{"compound": "orthorhombic Mg6Ba2SiGe2", "space_group": "Amm2", "method": "SCAN+rVV10", "reflectance at 589 nm [%]": 51.80, "refractive index at 589 nm": 4.130, "extinction coefficient at 589 nm": 2.821, "refractive index at 193 nm": 0.615, "extinction coefficient at 193 nm": 1.678}
{"compound": "ζ-Sn3Cu10", "space_group": "P63/m", "method": "SOGGA", "remark": "doubtful: it includes the strain energy of another functional's geometry", "formation energy [eV per atom]": -0.05}
{"compound": "trigonal tantalum hemicarbide (Ta2C)", "space_group": "P-31m", "method": "PET-OMat-S (machine-learned potential)", "volume [Å³ per atom]": 14.0, "measured": "Ta2C (P-3m1): volume = 13.77 Å³/atom (293 K, diffraction)"}
{"compound": "LaCaS2", "system": "slab model of the (110) surface, t_film ≈ 12 Å, surface ∥ parent {100}_cubic, outermost Ca → Sr", "method": "MS0", "work function [eV]": 1.52}
{"compound": "triclinic VTa3O10", "space_group": "P1", "method": "DFT-PBEsol", "volume [Å³ per atom]": 11.6}
{"compound": "cubic Ni4TiZr3Ge4", "space_group": "P-43m", "method": "DFT-r2SCAN", "mean electron effective mass [electron masses]": 0.75}
{"compound": "trigonal CdPb2Te3", "space_group": "P-3m1", "system": "neutral Te monovacancy (V_Te) (next to 3 Cd and 3 Pb), 24-atom host supercell", "method": "DFT-r2SCAN", "remark": "doubtful: the cell may not be fully relaxed", "mean outward shift of the defect site's first shell of neighbours [Å]": 0.029, "largest shift of a host atom [Å]": 0.303}
{"compound": "hexagonal Al3PtMg3Ge2", "space_group": "P-62m", "system": "(10-10) surface plane, d_slab = 11.7 Å", "method": "r²SCAN+SOC", "density of states within about 0.2 eV of the Fermi level [states/eV per atom]": 0.198}
{"compound": "monoclinic BiBaK2H", "space_group": "P2/m", "system": "substitutional La on the Ba site (La_Ba), sublattice concentration 1/6", "method": "DFT-r2SCAN", "remark": "doubtful", "substitution energy [eV]": 1.00}
{"compound": "palmierite-type Nb2Ba3O8", "system": "substitutional Bi on the Nb site (Bi_Nb), sublattice concentration 1/4", "method": "DFT-PBEsol", "substitution energy [eV]": 7.62}
{"compound": "tetragonal Rh3MnLa2Sb4", "space_group": "P-4m2", "system": "neutral Sb antisite on the Rh site (Sb_Rh) (4-fold site), pure-element reservoirs, 30-atom supercell", "method": "DFT-PBEsol", "formation energy [eV]": 2.00}
{"compound": "CsTiTe2", "space_group": "C2/c", "system": "(001) surface, 5.9 Å film", "method": "r²SCAN+D3(BJ)", "net magnetic moment [μB per atom]": 0.25}
{"compound": "V3Co", "space_group": "Pm-3n", "system": "Bi substituting for V, 1 in 24", "method": "DFT-PBEsol", "substitution energy [eV]": 2.16}
{"compound": "tetragonal BiYSe", "space_group": "P4/nmm", "method": "DFT-PBEsol", "formation energy [eV per atom]": -1.25}
{"compound": "WVS2Se2", "space_group": "Pm", "system": "neutral S interstitial, 24-atom cell", "method": "r²SCAN+D3(BJ)", "largest shift of a host atom [Å]": 1.423}
{"compound": "AsP", "system": "Ge substituting for As in a sheet, 6.25% Ge", "method": "DFT-r2SCAN", "height between the outermost atoms [Å]": 1.578, "mean distance from the doped site to its 3 nearest neighbours [Å]": 2.377, "change in area per atom [%]": 0.820}